First-principles data

Within rMS-RPBEl, Sn<sub>2</sub>V in No. 70 (remark: doubtful: it includes the strain energy of another functional's geometry) is found to have a formation energy of -0.13 eV/atom.

Bi<sub>2</sub>CoHf<sub>3</sub>Zr<sub>3</sub> in No. 189 ((0001) plane strained biaxially by +0.5%) was studied in MGGAC, where its density of states within about 0.2 eV of the Fermi level equals 0.621 states/eV per atom.

C<sub>4</sub>MoSi<sub>2</sub>Zr in No. 156 was studied in PET-OMat-S (machine-learned potential), where its volume equals 12.5 Å³/atom.

In<sub>3</sub>LiP<sub>2</sub>Te<sub>2</sub> in No. 115 was studied in DFT (PBEsol), where its theoretical band gap equals 0.69 eV.

Within HSE06 hybrid DFT, MgGeF6 in P-31c is found to have an onset of strong absorption (10 per μm) of 9.144 eV, a reflectance at 589 nm of 2.546 %, a refractive index at 589 nm of 1.380, an extinction coefficient at 589 nm of 0.000, a refractive index at 193 nm of 1.440 and an extinction coefficient at 193 nm of 0.000.

Within r2SCAN meta-GGA, MgPb<sub>2</sub>SeSn<sub>3</sub>Te<sub>5</sub> in No. 8 is found to have a formation energy of -0.47 eV/atom.

Within MEAM (force field), CNb in No. 194 is found to have a shear modulus (Hill average) of 147.7 GPa, a Young's modulus (Hill average) of 386.2 GPa, an energy relative to the rocksalt structure of 71.77 meV/atom, a Poisson's ratio (Hill average) of 0.308, a longitudinal speed of sound in a polycrystal of 8.530 km/s and a transverse speed of sound in a polycrystal of 4.495 km/s. In the lab, CNb (Fm-3m) shows a shear modulus of 198 GPa (room-temperature experiment of Brown et al. 1966), a Young's modulus of 488 GPa (room-temperature experiment of Brown et al. 1966) and a Poisson's ratio of 0.22 (298 K).

Within DFT (PBEsol), BNi<sub>6</sub>Sc<sub>2</sub> in No. 225 is found to have a lowest optical phonon at the zone centre (negative if imaginary) of 117.9 cm⁻¹.